## (0001) LiMoN₂ surface [R3m], slab: large
DFT (r2SCAN) results
adsorption energy of OH by r2SCAN: -0.61 eV

## (0001) rhombohedral double perovskite Ba₂BiSbO₆ surface
DFT (r2SCAN) results
remark: perhaps lowered by a distortion
surface energy: 0.77 J/m²

## Ca2ScPt7As3 [I-4m2]
r2SCAN+rVV10 results
density: 12.13 g/cm³
energy above competing phases: -15 meV/atom
cohesive energy: 5.66 eV/atom
states at Fermi level: 0.30 per eV per atom

## AlRuO₄ [P2₁/c]
hybrid DFT (HSE06) results
computed least direct gap: 1.90 eV
density: 5.47 g/cm³
energy above competing phases: 50 meV/atom

## MnSn₂O₆ [Pbcn]
r2SCAN+U+rVV10 results
net magnetic moment: 0.00 μB per atom

## SmIO₅ [C2/c], F at the O position (FO)
the study of a defect in HSE06 (with r2SCAN's lattice and size correction) results
remark: 4f levels left out
defect's acceptor level by HSE06, above the valence-band top: 1.87 eV
defect's deepest level by HSE06, from the nearer band edge: 1.29 eV
dopant donor level below the conduction-band bottom, by HSE06: 1.29 eV

## Nd₂Zn₂Te [R3̄m]
DFT (r2SCAN) results
shear modulus: 28 GPa
Young's modulus: 72 GPa

## Ca₃HfSi₂O₉ [P2₁/c]
a hybrid's calculation of manganese's light (HSE06 ΔSCF on r2SCAN+U's structure, scaled to measurement) results
energy of Mn²⁺'s emission: 2.137 eV

## Rh₂NbAl [P4/mmm]
DFT (r2SCAN) results
density: 9.37 g/cm³
energy above competing phases: -6 meV/atom
cohesive energy: 6.06 eV/atom
states at Fermi level: 0.51 per eV per atom

## (100) Hg₈Cd₃MoTe₁₂ surface [P1]
r2SCAN+rVV10 results
surface energy: 0.28 J/m²

## Zn3BeS4 [I-42m]
G0W0 with spin-orbit coupling results
computed band gap: 4.39 eV

## Ta4NiAl [P4/mcc], (310) surface, no spin
DFT (r2SCAN) results
surface energy: 2.94 J/m²